Calculated properties

NbRhSi (space group F-43m) by DFT-r2SCAN → density 7.332 g/cm³, mean distance to the nearest neighbour 2.544 Å, lattice constant a 5.875 Å, mean distance from the Rh site to its 8 nearest neighbours 2.544 Å
LuRu2P2 (space group I4/mmm) by DFT-PBEsol → lowest optical phonon at the zone centre (negative if imaginary) 98.59 cm⁻¹
SrIn2P2 (space group R-3m) by DFT (LDA) → formation energy -0.65 eV per atom
In2SeI4 (space group I4/mmm) by DFT (LDA) → volume 36.0 Å³ per atom
Zr8In (space group I4/mmm) by TM → formation energy -0.11 eV per atom
zinc-blende CdSe by WC → volume 28.4 Å³ per atom; vs experiment: CdSe (P63mc): volume = 28.05 Å³/atom (diffraction)
SnSSe (space group P21/m) by GW (G0W0@HSE06) → computed smallest direct gap 2.032 eV
FrGaO2 (space group I-42d), -3.6% biaxial strain in the (001) plane, other dimensions held by DFT-r2SCAN → static dielectric constant 13.1
CoPdAu2In (space group P3m1) by DFT-r2SCAN (remark: not the ground state) → lattice constant a 4.310 Å, lattice constant c 5.663 Å, density 12.29 g/cm³, mean distance to the nearest neighbour 2.677 Å
chalcopyrite ZnGeAs2 (space group I-42d) by DFT-r2SCAN → computed band gap 0.60 eV; vs experiment: band gap = 1.15 eV (chalcopyrite, at Γ)
GdFe2 (space group Fd-3m) by rVV10+U (remark: not the ground state) → magnetic moment 3.45 μB per atom; vs experiment: saturation moment per atom = 1.309 μB (polycrystal, 5 K, SQUID magnetometry)
ZrNb3C2N2 (space group Pmmm) by DFT-PBEsol → elastic Debye temperature 725.1 K